First-principles data

r2SCAN+U predicts that Ba2Zn2Ga2Cr7Sn2O22 [P-3m1, trigonal] (remark: without LO-TO splitting) has a highest optical phonon frequency at Γ of 754 cm-1. r2SCAN+rVV10 gives CrSbSe3 [P21/m, monoclinic] (remark: without LO-TO splitting) a highest optical phonon frequency at Γ of 264 cm-1. r2SCAN gives SrGeF [R-3m, rhombohedral] (remark: without LO-TO splitting) a highest optical phonon frequency at Γ of 281 cm-1. r2SCAN gives Ca4GeSi [R-3m] (remark: without LO-TO splitting) a highest optical phonon frequency at Γ of 236 cm-1. r2SCAN gives Sr3Al2O6 [I4/mmm, tetragonal] (remark: without LO-TO splitting) a highest optical phonon frequency at Γ of 739 cm-1. r2SCAN+rVV10 gives La2OTe2 [Ibam, orthorhombic] (remark: without LO-TO splitting) a highest optical phonon frequency at Γ of 394 cm-1. r2SCAN+rVV10 predicts that Ba3V2S8 [R-3m, rhombohedral] (remark: has imaginary modes; without LO-TO splitting) has a highest optical phonon frequency at Γ of 528 cm-1. r2SCAN gives Ba5Bi2O10 [Cc, monoclinic] (remark: without LO-TO splitting) a highest optical phonon frequency at Γ of 629 cm-1. r2SCAN gives BaCu2GeSeS3 [P1, triclinic] (remark: without LO-TO splitting) a highest optical phonon frequency at Γ of 378 cm-1. r2SCAN+rVV10 gives InCl3 [C2/m, monoclinic] (remark: without LO-TO splitting) a highest optical phonon frequency at Γ of 289 cm-1. r2SCAN+rVV10 gives 1T-NbS2 [P-3m1, trigonal] (remark: has imaginary modes; without LO-TO splitting) a highest optical phonon frequency at Γ of 400 cm-1. Experiment gives NbS2 (3-layer polytype, R3m) a highest zone-centre phonon of 450 cm⁻¹ (Raman spectroscopy). r2SCAN predicts that ZnS [P3m1, trigonal] (remark: without LO-TO splitting) has a highest optical phonon frequency at Γ of 342 cm-1. Measurements on ZnS (F-43m) find a highest zone-centre phonon of 277 cm⁻¹ (Raman scattering at room temperature). r2SCAN gives Ba2BN2F [Pnma] (remark: without LO-TO splitting) a highest optical phonon frequency at Γ of 1746 cm-1. r2SCAN gives ordered Ba1.5Sr0.5MgSi2O7 [Cm, monoclinic] (remark: without LO-TO splitting) a highest optical phonon frequency at Γ of 988 cm-1. r2SCAN predicts that Ba2BiTaO6 [C2/m, monoclinic] (remark: without LO-TO splitting) has a highest optical phonon frequency at Γ of 774 cm-1. r2SCAN+U gives NiIrF6 [P-31c, trigonal] (remark: without LO-TO splitting) a highest optical phonon frequency at Γ of 643 cm-1.